{"compound": "orthorhombic Hf12Ti35Be", "space_group": "Amm2, no. 38", "method": "DFT-r2SCAN", "heat of formation [eV per atom]": 0.04}
{"compound": "monoclinic Y8O10(O2)F2", "space_group": "C2/m, no. 12", "method": "DFT-r2SCAN", "heat of formation [eV per atom]": -3.75}
{"compound": "monoclinic MnTi3O8", "space_group": "C2/m, no. 12", "method": "r²SCAN+U", "heat of formation [eV per atom]": -2.88}
{"compound": "tetragonal SiSe2", "space_group": "P4_2/nmc, no. 137", "method": "HSE06+D3", "heat of formation [eV per atom]": -0.46, "measured": "SiSe2 (Ibam): formation enthalpy -180 kJ/mol (298 K, thermochemical tables)"}
{"compound": "orthorhombic Sc2Si", "space_group": "Pnma, no. 62", "method": "DFT-r2SCAN", "heat of formation [eV per atom]": -0.66}
{"compound": "hexagonal InGa3O3N2", "space_group": "P6_3/mmc, no. 194", "method": "DFT-HSE06", "heat of formation [eV per atom]": -1.21}
{"compound": "cubic Cu24Al7Te", "space_group": "Pm-3m, no. 221", "method": "DFT-r2SCAN", "heat of formation [eV per atom]": -0.12}
{"compound": "La2AlRhO6", "space_group": "P21/c", "method": "DFT-r2SCAN", "heat of formation [eV per atom]": -2.98}
{"compound": "Ag2Hg2SiSeS4", "space_group": "C2", "method": "DFT-r2SCAN", "heat of formation [eV per atom]": -0.36}
{"compound": "AsO2", "space_group": "Pnma", "method": "r²SCAN+rVV10", "heat of formation [eV per atom]": -1.28, "measured": "As2O4 (phase not stated): formation enthalpy -189.7 kcal/mol (298 K)"}
{"compound": "delafossite CuCoO2", "method": "DFT-r2SCAN", "heat of formation [eV per atom]": -1.11}
{"compound": "orthorhombic SnB2O4", "space_group": "Pbcn, no. 60", "method": "DFT-r2SCAN", "heat of formation [eV per atom]": -2.19}